Calculated properties

| compound | space group | case | experiment | theory | atomic volume [Å³/atom] |
|---|---|---|---|---|---|
| ordered Sn0.2Si0.7Ge0.1 | Cm, no. 8 | - | - | HSEsol | 22.5 |
| Sr2SeTe | R-3m | - | - | GGA-PBEsol | 32.8 |
| YMoN3 | P21/m | - | - | DFT-LDA | 14.8 |
| Al3Ga2InSb6 | P3m1, no. 156 | +1% biaxial strain in the (11-20) plane | - | r²SCAN+SOC | 30.6 |
| Cs2SrMnI5Br | I4mm | - | - | HSEsol | 42.4 |
| TiTa2W3 | Amm2 | - | - | EAM (force field) | 16.8 |
| ordered Ba0.5Sr0.5Cu | P4/mmm, no. 123 | - | - | rMS-RPBEl | 29.4 |
| Cd3HgTe4 | P-43m | - | - | Stillinger-Weber (force field) | 33.9 |
| Cu2BeSiTe4 | I-42m, no. 121 | - | - | r²SCAN | 25.1 |
| BaMgZn | P4/nmm | - | - | r²SCAN+rVV10 | 30.8 |
| PbLi2GeS4 | I-42m, no. 121 | - | - | DFT-LDA | 19.6 |
| MnPbO3 | R-3 | - | - | GGA-PBEsol | 15.0 |
| ordered AlAs0.4P0.6 | R3m, no. 160 | -1.5% biaxial strain in the (0001) plane | - | GGA-PBEsol | 20.9 |
| Heusler TiCo2Sn | Fm-3m | - | volume 13.91 Å³/atom (diffraction) | r²SCAN | 13.9 |
| rock-salt lead monoselenide | Fm-3m, no. 225 | -2.4% uniaxial strain along [111] | unstrained PbSe (Fm-3m): volume 28.45 Å³/atom (120 K, diffraction) | rSCAN | 29.2 |
| rock-salt titanium(III) nitride | - | - | volume 9.51 Å³/atom (diffraction) | r²SCAN | 9.5 |